Computed values

Calculations on a phosphorus atom occupying a carbon lattice site (site 3 of 5) in ordered Sn₀.₂Si₀.₈C [P3m1] (site fraction 1/15) with SCAN (remark: doubtful) yield a net spin magnetisation per cell of 0.112 μB and a maximum local spin moment of 0.005 μB.
Calculations on Li2BiSbO6 [R3] with PBE+D3(BJ) (remark: doubtful) yield a reciprocal of the direction-averaged inverse hole effective mass of 3.539 m₀.
Calculations on an iron atom occupying a molybdenum lattice site (site 3 of 4) in ordered MoS₁.₂₅Se₀.₇₅ [P3m1] (8.33% Fe substitution) with vdW-DF-cx (remark: doubtful) yield a net spin magnetisation per cell of 2 μB and a maximum local spin moment of 1.347 μB.
With SevenNet-0 (machine-learned potential), we obtain for the (100) face of Al₃PAs₂ [I4̄m2] (thickness t = 9.9 Å) a surface energy of 0.66 J m⁻².
Calculations on Sr2TiNbO6 [P4/mmm] with LDA yield a length of lattice vector a of 5.542 Å and a c lattice constant of 3.930 Å.
Calculations on AgPS₃ [C2/m] with MACE-MPA-0 (machine-learned potential) yield a cell volume per atom of 24.7 Å³/atom. Measurements on AgPS3 (C2/m) find a volume of 21.13 Å³/atom (diffraction).
Calculations on an antimony atom occupying a tellurium lattice site (next to 3 Mo) in TiMoTe₄ [P6̄m2] (25% Sb substitution) with rev-vdW-DF2 yield an electronic DOS in a window of about ±0.4 eV centered on the Fermi energy of 0.812 states/eV per atom.
With GGA-PBE, we obtain for the (112̄0) face of ordered In₀.₅Ga₀.₅P₀.₅Sb₀.₅ [P3m1] (thickness t = 4.3 Å) a theoretical minimum direct band gap of 1.503 eV.
With PET-OMAD-S+D3(BJ) (machine-learned potential), we obtain for the (110) face of rutile SnO₂ [P4₂/mnm] (thickness t = 6.7 Å) a surface energy of 1.37 J m⁻².
With RPBE, we obtain for ordered TiNiSi₀.₅Ge₀.₅ [Pmn2₁] an electronic DOS in a window of about ±0.4 eV centered on the Fermi energy of 0.560 states/eV per atom.
Calculations on a zirconium atom occupying a niobium lattice site in A15 Nb₃Ir (site fraction 1/24) with GGA-PBEsol yield a length of lattice vector a of 5.119 Å, an average of the 14 shortest interatomic distances from the doping site of 2.995 Å and a lattice volume change on a per-atom basis of 0.555 %.
Calculations on the (112̄0) face of VMoN₂ [P6₃/mmc] (thickness t = 6.9 Å) with r²SCAN yield a vacuum work function of 3.94 eV.